{"compound": "BaSrTe₂", "space_group": "R3̄m", "system": "uniaxial [112̄0] strain of +3%, laterally clamped", "method": "DFT-HSE06", "computed energy gap [eV]": 2.36}
{"compound": "Rb2NaAgTiSe4", "space_group": "C222", "method": "DFT-PBEsol", "computed energy gap [eV]": 1.35}
{"compound": "BaZnOS", "space_group": "P6₃mc", "method": "DFT-PBEsol", "average volume per atom [A^3/atom]": 20.8, "experiment": "BaZnOS (Cmcm): volume 19.47 Å³/atom (240 K, diffraction)"}
{"compound": "Y2ScInN4", "space_group": "Pmmm", "method": "LDA (VWN)", "computed lowest direct band-gap energy E_dir [eV]": 0.614}
{"compound": "ScNbO₄", "space_group": "C2/m", "system": "(001) in-plane biaxial strain of +1.6%", "method": "DFT-HSE06", "lattice parameter along the a axis [Å]": 13.06, "cell parameter along the b axis [Å]": 3.952, "c-axis lattice parameter [Å]": 6.778, "crystal density [g/cm³]": 4.016, "mean nearest-neighbour distance [Å]": 1.933, "minimum distance from Nb to its nearest neighbors [Å]": 1.790}
{"compound": "Be2SnGeP4", "space_group": "I-4", "method": "EV93", "electron band mass [m_0]": 0.38}
{"compound": "Sr₂CaPt₃Si₆", "space_group": "C2/m", "method": "DFT (LDA)", "formation energy [eV atom⁻¹]": -0.80}
{"compound": "LiTlZrF₆", "space_group": "P312", "method": "DFT-HSE06", "computed energy gap [eV]": 6.72}
{"compound": "Co3InN", "space_group": "Pm-3m", "system": "on the lattice of Co3PdN", "method": "DFT-r2SCAN", "electronic DOS in a window of about ±0.2 eV centered on the Fermi energy [states/eV per atom]": 0.319, "spin polarization near E_F [%]": -50.83, "largest atomic spin magnetic moment [Bohr magnetons]": 1.106}
{"compound": "B₃N₂P", "space_group": "Imm2", "system": "(100) in-plane biaxial strain of -1.5%", "method": "DFT-PBEsol", "lowest zone-center optical phonon frequency (negative if imaginary) [1/cm]": 353.2, "average κ_L at 300 K [W/(m·K)]": 224.4, "directionally averaged lattice thermal conductivity at 300 K without isotope scattering [W/(m·K)]": 251.4}
{"compound": "InVO₄", "space_group": "Cmcm", "system": "-1.6% strain applied along the [100] axis", "method": "DFT-PBEsol", "remark": "without LO-TO splitting", "highest-frequency Γ mode without LO–TO splitting [1/cm]": 929, "experiment": "unstrained InVO4 (Cmcm): highest zone-centre phonon 918 cm⁻¹ (Raman)"}
{"compound": "MgHgS₂", "space_group": "Cm", "method": "DD-RSH-CAM", "computed lowest direct band-gap energy E_dir [eV]": 2.619}
{"compound": "Pb₂Cd₂S₃Te", "space_group": "Pm", "system": "+4.5% strain applied along the [010] axis", "method": "DFT-HSE06", "computed lowest direct band-gap energy E_dir [eV]": 2.222, "total energy per atom referenced to zero strain [meV/atom]": 6.637, "uniaxial tensile stress (negative in compression) [GPa]": 1.470}
{"compound": "V2MoCr", "space_group": "Fm-3m", "system": "+1.5% uniaxial strain along [110], other dimensions held", "method": "DFT-HSE06", "remark": "without LO-TO splitting", "highest-frequency Γ mode without LO–TO splitting [1/cm]": 317}
{"compound": "ZrTiCo₂Cu₂In₂", "space_group": "P4̄m2", "method": "DFT-r2SCAN", "lowest zone-center optical phonon frequency (negative if imaginary) [1/cm]": 66.78}
{"compound": "Sr₂LaNbO₆", "space_group": "Fm3̄m", "method": "vdW-DF2", "computed lowest direct band-gap energy E_dir [eV]": 3.081}
{"compound": "Sr2Si3Al5", "space_group": "P-4m2", "method": "DFT-r2SCAN", "crystal density [g/cm³]": 3.100, "mean nearest-neighbour distance [Å]": 2.748, "lattice parameter along the a axis [Å]": 4.528, "c-axis lattice parameter [Å]": 10.31, "mean first-shell distance at the Si site [Å]": 2.549}
{"compound": "In₃Sc₂Au₂Zn", "space_group": "P4̄m2", "method": "OFR2", "electronic DOS in a window of about ±0.2 eV centered on the Fermi energy [states/eV per atom]": 0.419}
{"compound": "In₃Al₃Sb₂As₄", "space_group": "P3m1", "system": "(112̄0) in-plane biaxial strain of -3%", "method": "DSH", "computed energy gap [eV]": 1.04}
{"compound": "CsBeSb", "space_group": "P-6m2", "method": "DFT-HSE06", "remark": "doubtful: it includes the strain energy of another functional's geometry", "formation energy [eV atom⁻¹]": -0.26}
{"compound": "InGeTe₂", "space_group": "R3̄m", "system": "-1% strain applied along the [11̄00] axis", "method": "DFT (LDA)", "lowest zone-center optical phonon frequency (negative if imaginary) [1/cm]": 61.47}
{"compound": "Mg₂CdZnSe₄", "space_group": "R3m", "method": "B1WC", "computed lowest direct band-gap energy E_dir [eV]": 1.426}
{"compound": "BaPtZn", "space_group": "P-6m2", "method": "PET-MAD-S 1.6 (machine-learned potential)", "formation energy [eV atom⁻¹]": -0.76}
{"compound": "FeGa₂Si", "space_group": "P6₃/mmc", "system": "(0001) in-plane biaxial strain of -2.4%", "method": "PET-OMat-S (machine-learned potential)", "remark": "without LO-TO splitting", "highest-frequency Γ mode without LO–TO splitting [1/cm]": 414}